Computed values

| crystal | symmetry | system | experiment | functional | remark | result |
|---|---|---|---|---|---|---|
| B2AsSb | P-4m2, #115 | +1.2% biaxial strain in the (001) plane | - | PBEsol | without LO-TO splitting | maximum zone-center phonon frequency (no LO-TO splitting) 658 cm^-1 |
| sphalerite ZnSe | - | at 0.5 GPa | ZnSe (F-43m) at ambient pressure: band gap = 2.82 eV | HSE06@PBE | - | computed minimum direct band gap 2.428 eV |
| intermetallic MoAg2 | Immm, #71 | - | - | EAM (force field) | - | bulk modulus B_0 119 GPa |
| MgCN2 | R-3m, #166 | - | - | BLYP | - | volume 11.4 Å3/atom |